First-principles data

At the HSE06 level, NaBe2F5 [#9] shows a calculated lowest direct bandgap of 9.37 eV.

At the r2SCAN+U level, AgMnF3 [#167] shows a calculated lowest direct bandgap of 1.71 eV.

According to HSE06, BF3 [P41212] has a calculated lowest direct bandgap of 10.90 eV.

At the r2SCAN+rVV10 level, NaOH·2H2O [#8] shows a calculated lowest direct bandgap of 5.04 eV.

Experiment gives PbS (Fm-3m) a smallest direct gap of 0.41 eV (rocksalt, 300 K). According to r2SCAN, galena (PbS) [Fm-3m] has a calculated lowest direct bandgap of 0.69 eV.

According to HSE06, Ca6Y7Sb3O24 [#2] has a calculated lowest direct bandgap of 5.21 eV.

According to HSE06, NO2I [#100] has a calculated lowest direct bandgap of 2.53 eV.

At the PBE level, CsTlBa2I6 [#146] shows a calculated lowest direct bandgap of 3.88 eV.

According to r2SCAN, BeWO4 (beryllium tungstate) [#216] has a calculated lowest direct bandgap of 5.49 eV.

According to HSE06, Li5SrMgN3 [#160] has a calculated lowest direct bandgap of 2.99 eV.

At the HSE06 level, K2SiB6P [#166] shows a calculated lowest direct bandgap of 3.63 eV.

According to PBE, triclinic magnesium pyroborate has a calculated lowest direct bandgap of 5.18 eV.

According to HSE06, TaBr2F2 [#64] has a calculated lowest direct bandgap of 1.92 eV.

According to PBE, Cu2MnF6 [#164] has a calculated lowest direct bandgap of 0.31 eV.

According to HSE06, CaFeOS [#186] has a calculated lowest direct bandgap of 3.00 eV.

At the PBE level, CsNaS [#129] shows a calculated lowest direct bandgap of 2.52 eV.

At the HSE06 level, Mg2HgF6 [Pnma] shows a calculated lowest direct bandgap of 5.32 eV.

At the r2SCAN level, CaSc2O4 (calcium scandate) [#227] (spin polarization neglected) shows a calculated lowest direct bandgap of 4.55 eV.

In experiments on LaPO4 (P21/c), the optical gap is 8.0 eV (host exciton creation energy near 10 K). According to HSE06, LaPO4 [Cmcm] has a calculated lowest direct bandgap of 7.60 eV.

According to HSE06, Li4TiS4 [#63] has a calculated lowest direct bandgap of 3.40 eV.

According to HSE06, carbon dioxide-I has a calculated lowest direct bandgap of 8.63 eV.

According to HSE06, NaSi2N3 [Cmc21] has a calculated lowest direct bandgap of 5.84 eV, a density ρ of 3.19 g/cm³ and a decomposition energy (negative if stable) of -126 meV/atom.

According to HSE06, Cu3VTeS3 [R3m] has a calculated lowest direct bandgap of 2.02 eV.

According to r2SCAN, NiHfS2 [P21/m] has a calculated lowest direct bandgap of 0.41 eV.

At the HSE06 level, RbScCl2F2 [#123] shows a calculated lowest direct bandgap of 6.17 eV.

At the r2SCAN+U level, BeMnO2 [Pna21] shows a calculated lowest direct bandgap of 3.32 eV.

According to HSE06, CoPS [P213] has a calculated lowest direct bandgap of 2.47 eV.

According to HSE06, CsK2As [#225] has a calculated lowest direct bandgap of 1.46 eV, a density ρ of 3.29 g/cm³ and a decomposition energy (negative if stable) of 14 meV/atom.

According to r2SCANh, Ba2CuO2Cl [#166] has a calculated lowest direct bandgap of 3.50 eV, a density ρ of 4.50 g/cm³ and a decomposition energy (negative if stable) of -51 meV/atom.

Measurements on CuAlSe2 (I-42d) find a band gap of 2.67 eV (direct) and a density of 4.7 g/cm³ (chalcopyrite). At the r2SCANh level, chalcopyrite CuAlSe2 [I-42d] shows a calculated lowest direct bandgap of 2.24 eV, a density ρ of 4.78 g/cm³ and a decomposition energy (negative if stable) of -63 meV/atom.

At the r2SCAN+U level, Ni2ScRuO6 [R3] shows a calculated lowest direct bandgap of 1.43 eV.

According to HSE06, Sr2IrNbO6 [#14] has a calculated lowest direct bandgap of 2.79 eV.